Computed values

Task: estimate the r²SCAN result for Ca2ScNbO6 (space group P4/mmm) (remark: doubtful).
Answer: mean electron mass 0.45 electron masses

Q: What does PBE give for KLiTa2O6 (space group Cmmm)?
A: The bulk modulus is 144 GPa.

Task: estimate the Stillinger-Weber (force field) result for CdZnTe2 (space group P3m1).
Answer: volume 31 Å³ per atom

Q: What does MACE-MPA-0+D3(BJ) (machine-learned potential) give for HfZrS2Se2 (space group P-3m1)?
A: The lowest optical phonon at the zone centre (negative if imaginary) is 22.87 cm⁻¹.

Task: estimate the PBE result for LiFeF4 (space group Cmmm) (remark: not the ground state).
Answer: elastic Debye temperature 436.3 K

Q: What does PBEsol give for VCuI2H (space group P2/m) (in the unit cell of VCuI2F)?
A: The largest spin moment on one atom is 1.951 μB.

Q: What does PBE give for Nb2AsP (space group Imm2) ((001)-plane biaxial strain: -1%)?
A: The energy relative to the unstrained cell is 3.490 meV/atom and the mean in-plane stress, positive in tension is -3.334 GPa.

Task: estimate the PBEsol result for β-K2Hg3Ge2S8.
Answer: energy of formation -0.6 eV per atom

Q: What does r²SCAN give for AlB2-type TaB2 (space group P6/mmm)?
A: The bulk modulus is 316 GPa.
As measured, TaB2 (P6/mmm) has a bulk modulus of 336.3 GPa (AlB2-type hexagonal, powder, equation of state from high-pressure X-ray diffraction).

Task: estimate the PET-OMat-S (machine-learned potential) result for NiAl2 (space group C2/m) ((001)-plane biaxial strain: -2.25%, cell clamped out of plane).
Answer: energy relative to the unstrained cell 12.35 meV/atom and mean in-plane stress, positive in tension -6.953 GPa

Q: What does PBEsol give for Ni3Fe (space group R-3m) ((0001)-plane biaxial strain: -1%)?
A: The density of states within about 0.2 eV of the Fermi level is 1.204 states/eV per atom, the mean Fermi velocity is 2.728 10⁵ m/s, the spin polarisation near the Fermi level is -61.93 %, the largest spin moment on one atom is 2.362 μB, the energy relative to the unstrained cell is 3.392 meV/atom and the mean in-plane stress, positive in tension is -4.667 GPa.
Experiment gives unstrained Ni3Fe (Cu3Au type, Pm-3m) an ordered moment of 2.99 μB (for Fe, ordered state).

Task: estimate the PBE result for HfWTe4 (space group P2/m).
Answer: density of states within about 0.2 eV of the Fermi level 0.612 states/eV per atom

Task: estimate the LDA result for InB2N3 (space group C2/m) (remark: doubtful: it includes the strain energy of another functional's geometry).
Answer: energy of formation -0.8 eV per atom

Task: estimate the MACE-MPA-0+D3(BJ) (machine-learned potential) result for HfSi2O6 (space group C222) (+2% uniaxial strain along [010], other dimensions held).
Answer: energy relative to the unstrained cell 2.830 meV/atom and uniaxial stress, positive in tension 2.718 GPa

Q: What does Stillinger-Weber (force field) give for an ultrathin sheet of WMoSe4 (+2% equibiaxial in-plane strain)?
A: The energy relative to the unstrained cell is 10.82 meV/atom and the mean in-plane stress, positive in tension is 2.661 N/m.

Task: estimate the PBE result for ilmenite-type MgGeO3 (space group R-3).
Answer: bulk modulus 164 GPa
Experimentally, it has a bulk modulus of 187 GPa (ilmenite, powder, isothermal, K' assumed 4, cubic anvil press XRD).

Q: What does PBEsol give for Ga6AlP3As4 (space group R3m)?
A: The volume is 22 Å³ per atom.

Task: estimate the PBE0@PBE result for cubic SrZrO3.
Answer: computed smallest direct gap 6.282 eV

Q: What does PBE give for Sb3O7F (space group Cmmm)?
A: The volume is 12 Å³ per atom.

Q: What does r²SCAN give for Ag2CuIn3Sn2 (space group Pm)?
A: The density of states within about 0.2 eV of the Fermi level is 0.403 states/eV per atom.

Q: What does PBEsol give for MoSiC2 (space group P-4m2)?
A: The density of states within about 0.2 eV of the Fermi level is 0.686 states/eV per atom and the mean Fermi velocity is 3.849 10⁵ m/s.

Task: estimate the PBE+D3(BJ) result for W3MoSe4Te4 (space group Pmm2) (+1.5% biaxial strain in the (010) plane).
Answer: longest distance from Mo to its first shell of neighbours 2.725 Å and strain normal to the (010) plane -0.713 %

Task: estimate the WC result for ZrSi3O8 (space group R3m) (under 1 GPa).
Answer: volume 20 Å³ per atom

Q: What does PBEsol give for ilmenite-type MnSnO3 ((0001)-plane biaxial strain: -1.5%)?
A: The lattice constant a is 5.282 Å, the lattice constant c is 14.64 Å, the density is 6.246 g/cm³, the mean distance to the nearest neighbour is 2.052 Å, the shortest distance from Mn to its first shell of neighbours is 2.079 Å and the longest distance from Mn to its first shell of neighbours is 2.285 Å.
As measured, unstrained MnSnO3 (R-3) has a = 5.359, c = 14.505 Å (diffraction).

Q: What does PBE give for Mg2Hg2SeTe3 (space group Pmm2)?
A: The volume is 34 Å³ per atom.

Task: estimate the MACE-MPA-0 (machine-learned potential) result for Fe2PtPd9 (space group P4/mmm).
Answer: lowest optical phonon at the zone centre (negative if imaginary) 71.37 cm⁻¹

Q: What does r²SCAN give for GeSb2SeTe3 (space group Imm2)?
A: The volume is 32 Å³ per atom.

Q: What does PET-OMat-S (machine-learned potential) give for PdZnAl4 (space group I422) ((100)-plane biaxial strain: +2.4%)?
A: The volume is 17 Å³ per atom.

Q: What does WC give for KCuWCl6 (space group F-43m)?
A: The volume is 23 Å³ per atom.

Task: estimate the r²SCAN result for Nb3WO8 (space group C2/m) ((001)-plane biaxial strain: -2.25%).
Answer: lattice constant a 9.693 Å, lattice constant b 5.535 Å, lattice constant c 5.075 Å, density 7.204 g/cm³, mean distance to the nearest neighbour 1.991 Å and shortest distance from O to its first shell of neighbours 1.946 Å

Task: estimate the WC result for VTiSi2 (space group Cmmm).
Answer: density of states within about 0.2 eV of the Fermi level 0.652 states/eV per atom

Q: What does PBE give for LaScAlN3 (space group P3m1) (remark: doubtful: it includes the strain energy of another functional's geometry)?
A: The energy of formation is -1.2 eV per atom.